DFT results

Within r²SCAN+rVV10, IrAl3 [P-6m2] is found to have a transverse speed of sound in a polycrystal of 2.436 km/s and an elastic Debye temperature of 330.3 K.
Within HSE06, a freestanding sheet of TiPbPBr (on the lattice of ZrPbPBr) is found to have a net moment of 0.31 μB per atom.
Within PET-OMat-S (machine-learned potential), Ga3As3N8 [Pm] is found to have a lowest optical phonon at the zone centre (negative if imaginary) of 71.29 cm⁻¹.
NiCuSe2S2 [P2/m] (+0.5% uniaxial strain along [001]) was studied in PBE, where its volume equals 17.8 Å³ per atom.
Fe3S4 [Fd-3m] was studied in PBE, where its net moment equals 0.28 μB per atom.
WSeTe [P-6m2] was studied in PBE+D3(BJ) (remark: doubtful), where its mean electronic relative permittivity equals 15.57 and its long-wavelength refractive index (mean over directions) equals 3.946.
InAl2P2As [P3m1] was studied in SevenNet-l3i5 (machine-learned potential), where its shear modulus (Hill average) equals 32.67 GPa, its Young's modulus (Hill average) equals 83.35 GPa, its elastic constant C11 equals 111.4 GPa, its elastic constant C12 equals 40.09 GPa, its elastic constant C13 equals 31.65 GPa and its elastic constant C33 equals 127.9 GPa.
Within PET-MAD-S 1.6 (machine-learned potential), defect chalcopyrite CdAl2S4 [I-4] (-1.2% biaxial strain in the (110) plane) is found to have a volume of 22.4 Å³ per atom. In the lab, unstrained CdAl2S4 (I-4) shows a volume of 22.82 Å³/atom (diffraction).
Within HSE03, Th2AsO2I [P4mm] is found to have a calculated band gap of 0.60 eV.
Ga2AlAs3 [I-4m2] was studied in PBEsol, where its density equals 4.705 g/cm³ and its mean distance to the nearest neighbour equals 2.461 Å.
ordered SnS1.25Se0.75 [R3m] (-1.6% biaxial strain in the (0001) plane) was studied in PBE (remark: doubtful), where its hole mass (harmonic mean over directions) equals 0.619 m_e.
Within HSE06, ordered In0.5Ga0.5Se [P-3m1] is found to have a calculated smallest direct gap of 1.223 eV.
rock salt NaCl was studied in PBE (remark: without LO-TO splitting), where its top optical phonon equals 152 cm⁻¹. In experiments on NaCl (Fm-3m), the highest zone-centre phonon is 164 cm⁻¹ (film, far-infrared transmission).
KLiSe [P4/nmm] (+1.6% uniaxial strain along [100], other dimensions held) was studied in r²SCAN+D3(BJ), where its energy relative to the unstrained cell equals 1.052 meV/atom and its uniaxial stress, positive in tension equals 0.875 GPa.
Within PBE, SrSc2NbO6 [R32] is found to have a volume of 13.1 Å³ per atom.
A freestanding sheet of ordered In0.5Ga0.5S was studied in PBEsol (remark: doubtful), where its electron affinity equals 4.24 eV.
Within MACE-MPA-0 (machine-learned potential), GeHfO4 [P-6m2] is found to have a volume of 25.7 Å³ per atom. When GeHfO4 (I41/a) is measured, the volume is 10.34 Å³/atom (diffraction).
Within PBE, LuNbO4 [P21] is found to have a calculated band gap of 2.85 eV.
Within HSE06, ordered In1.5Al1.5N2Sb [P3m1] is found to have a calculated band gap of 0.00 eV.
Within PBE, IrMnCoSi [F-43m] is found to have a calculated band gap of 0.00 eV.
WAl3 [I4/mmm] was studied in EAM (force field), where its volume equals 16.8 Å³ per atom.
Within WC, NbMoC2 [P4/mmm] is found to have an energy of formation of -0.28 eV per atom.
cementite-type Ni3C was studied in LDA (remark: doubtful), where its volume equals 8.7 Å³ per atom.
Within HSE06@PBE, cubic CsSnCl3 is found to have a calculated smallest direct gap of 1.323 eV. Measurements on it find a band gap of 2.83 eV (cubic perovskite, powder, 300 K, UV-visible diffuse reflectance).
Within PBEsol, Y2ScGaN4 [P4mm] (remark: doubtful: the gap is so narrow that the bands may be inverted) is found to have a mean electron mass of 0.19 electron masses.
ordered BeI1.25Br0.75 [P1] (-1.5% biaxial strain in the (001) plane) was studied in PBE+D3(BJ), where its energy relative to the unstrained cell equals 0.912 meV/atom and its mean in-plane stress, positive in tension equals -0.284 GPa.
Within PET-OMat-S (machine-learned potential), Nb3Cu [Pm-3m] is found to have a lowest optical phonon at the zone centre (negative if imaginary) of 151.2 cm⁻¹.
Sr2NbSnO6 [I4/m] was studied in SevenNet-0 (machine-learned potential) (remark: without LO-TO splitting), where its top optical phonon equals 632 cm⁻¹.
Within PBEsol, ZrPtSi2 [Pmc21] is found to have a density of states within about 0.2 eV of the Fermi level of 0.498 states/eV per atom.
W3Ge2Si4 [Fmm2] (-1.6% biaxial strain in the (010) plane) was studied in PBE, where its density of states within about 0.2 eV of the Fermi level equals 0.100 states/eV per atom.
Within PBE+D3(BJ), Sc2TeSe [P3m1] (-2.25% uniaxial strain along [1-100]) is found to have a volume of 23.6 Å³ per atom.
Within PBE+D3(BJ), Fe4AsPCl2 [P4mm] (+3% biaxial strain in the (001) plane, other dimensions held) is found to have a net moment of 1.15 μB per atom.